Simulation summary

Compound; Space group; Case; Theory; Remark; Result; experiment
hexagonal yttrium disilicide; -; (10-11) slab; r2SCAN; -; workfunction 4.07 eV; YSi2 (phase not stated): work function = 3 eV
Mg5CdS6; C2/m; -; r2SCAN; -; magnetization M 0.00 μB per atom; -
BeCl12Zr6; R-3; -; r2SCAN; without LO-TO splitting; highest-frequency Γ mode without LO–TO splitting 708 cm-1; -
cadmium metavanadate (CdV2O6); C2/m; -; r2SCAN; -; formation energy from the elements -2.30 eV per atom; -
K3OSr; Cmcm; (010) slab; r2SCAN; -; specific surface energy 0.07 J/m²; -
Cd3HgNa2Te5; P-1; -; r2SCAN; -; "crystallographic density Dx 5.43 g/cm3; formation energy with respect to competing phases 55 meV/atom; cohesive energy (E_coh) 2.17 eV per atom"; -
O9SnSr2Ti3; Pm; -; r2SCAN; -; cell volume per atom 12.4 Å³ per atom; -
B4NiV4; C2/m; (112) slab, no spin; r2SCAN; -; specific surface energy 3.30 J/m²; -
Hg3I4Te; Cc; -; HSE06 with spin-orbit coupling where it matters, over all directions; -; electron effective mass 0.30 m0; -
Mg5Sn3(CN2)2N6; R-3m; -; PBEsol; -; magnetization M 0.00 μB per atom; -
Co2LiSi; Fm-3m; spin-orbit: if heavy; phonons alone in r²SCAN, at 300 K; -; "intrinsic (phonon-limited) resistivity ρ at room temperature 3.63 micro-ohm cm; r2SCAN electron mean free path at room temperature, including any spin-orbit correction 25.8 nm"; -
B5ThY; Pnma; -; r²SCAN, quasi-harmonic to first order; -; "mean linear thermal expansion coefficient at room temperature from r2SCAN 5.8 ×10⁻⁶ K⁻¹; average linear thermal expansion coefficient from 300 to 1000 K calculated with r2SCAN 7.5 ×10⁻⁶ K⁻¹; r2SCAN Grüneisen parameter γ at room temperature 1.12; constant-volume thermal pressure coefficient at room temperature from the r2SCAN functional 2.36 MPa/K"; -
WBe2; I4/mmm; -; r2SCAN; -; magnetization M 0.00 μB per atom; -
B2MoNiO6; R-3; -; r²SCAN+U; -; cell volume per atom 9.3 Å³ per atom; -
B2BiHf3NbS; P3m1; -; r2SCAN; -; "crystallographic density Dx 10.86 g/cm3; formation energy with respect to competing phases 82 meV/atom; cohesive energy (E_coh) 6.26 eV per atom; DOS at EF 0.49 per eV per atom"; -
CoNi2Si6; Immm; (132) slab, no spin; r2SCAN; -; specific surface energy 1.59 J/m²; -
Y2AsBr2; R-3m; -; LDA; -; magnetization M 0.00 μB per atom; -
BaCsO20Rb5Si8; Pm; -; HSE06; -; theoretical band-gap energy 5.78 eV; -
TaTe5; Cmcm; -; rev-vdW-DF2; -; formation energy from the elements -0.14 eV per atom; -
B6Dy2Ni3; Cmmm; -; r2SCAN; "4f moments left out; the magnetic order is undecided"; "maximum magnetic moment on an individual atom 0.30 μB; magnetisation μ0M 0.06 T; absolute spin polarisation at the Fermi level 18 %; energy of the lowest non-ferromagnetic order relative to the ferromagnetic state 3 meV per magnetic atom"; -
C2HfTa2; Immm; -; r2SCAN; -; theoretical band-gap energy 0.00 eV; -
O3PbPo; Cc; -; r2SCAN; -; "shear modulus of elasticity 12 GPa; tensile modulus 34 GPa"; -
monoclinic Cu2GeS3; Cc; -; r2SCAN; -; bulk modulus B0 82 GPa; -
Cd3Cu6Sb4Se12; R3; -; HSE06; -; "theoretical direct band gap 0.95 eV; theoretical Eg (with SOC) 0.86 eV"; -
YNiCu4; P-6m2; spin-orbit: if heavy; phonons alone in r²SCAN, at 300 K; -; "phonon contribution to the electrical resistivity at room temperature at the r2SCAN level, with any spin-orbit coupling (SOC) correction included 13.41 micro-ohm cm; r2SCAN electron mean free path at room temperature, including any spin-orbit correction 9.6 nm"; -
Be4Te5Zn; I-4m2; temperature: 300; Boltzmann equation in r²SCAN; -; "orientationally averaged κ_lat at room temperature from r2SCAN 24.2 W/(m·K); minimum over directions of the lattice thermal conductivity κl at room temperature from r2SCAN Boltzmann transport 14.18 W/(m·K); κL anisotropy (max/min) at room temperature from the r²SCAN phonon BTE 2.06; r2SCAN BTE mode-averaged phonon linewidth normalized by frequency at room temperature 0.40 %; off-diagonal share of the lattice thermal conductivity at room temperature from r2SCAN Boltzmann transport 0.00 %"; -
gallium(II) selenide (GaSe); Fd-3m; -; HSE06; -; theoretical band-gap energy 3.30 eV; GaSe (P-6m2): band gap = 2.0 eV (300 K)
Bi2ClIO2; P4mm; -; r²SCAN+rVV10; -; formation energy from the elements -1.29 eV per atom; -
AgS2Ta; P6_3/mmc; -; r²SCAN+rVV10; -; cell volume per atom 18.7 Å³ per atom; -
Ge4Ir4Nb2TaV; Pmm2; gap: HSE06; r²SCAN with the gap of HSE06, with independent particles; -; "thickness for OD 3 at 193 nm 33 nm; film refractive index at 193 nm 2.29; film k at 193 nm 3.07"; -
Zn8Bi3Sb13; P1; temperature: 600, bands: hse06, carriers: electrons, doping: 19; r²SCAN's bands fitted to HSE06's (with spin-orbit coupling); -; energy gap Eg of the band structure used, at the HSE06+SOC level 1.00 eV; -
Hf2TiO6; P21/c; -; r2SCAN; without LO-TO splitting; highest-frequency Γ mode without LO–TO splitting 832 cm-1; -